DFT results

According to r²SCAN, Be(BF4)F in P63mc has a volume of 17 Å³/atom.

According to r²SCAN+rVV10, wurtzite magnesium selenide has a volume of 26 Å³/atom.

According to r²SCAN, thorium oxide (ThO₂) in Fm-3m has a volume of 15 Å³/atom. Measurements on it find a volume of 14.63 Å³/atom (diffraction).

According to r²SCAN, Zr₃Ni₇B₂ in R-3m has a volume of 12 Å³/atom.

At the HSE level, Pb2Cl3F in Fmm2 shows a volume of 28 Å³/atom.

At the r²SCAN+rVV10 level, NaZnAs in P4/nmm shows a volume of 20 Å³/atom.

At the r²SCAN level, Ca7Gd2O10 in R-3m shows a volume of 14 Å³/atom.

According to r²SCAN+U, GeVO₄ in I4₁md has a volume of 10 Å³/atom.

At the r²SCAN level, K₂Ba₄W₂O₁₁ in P1 shows a volume of 17 Å³/atom.

According to r²SCAN, V5Ir2Si in Pmm2 (no spin) has a volume of 13 Å³/atom.

According to GGA-PBE, chromium trichloride (CrCl₃) in R-3 has a volume of 27 Å³/atom. Measurements on CrCl3 (P3212) find a volume of 22.60 Å³/atom (diffraction).

According to GGA-PBE, RbAlS₂ in C2/c has a volume of 30 Å³/atom.

At the r²SCAN level, OsPTe in P2₁/c shows a volume of 19 Å³/atom.

According to r²SCAN+rVV10, Mg₅CdP₂N₂ in P4/mmm has a volume of 15 Å³/atom.

According to r²SCAN, YAlF₆ in R-3 has a volume of 15 Å³/atom.

At the vdW-DF3-opt2 level, AuIrS2 in P2/c shows a volume of 19 Å³/atom.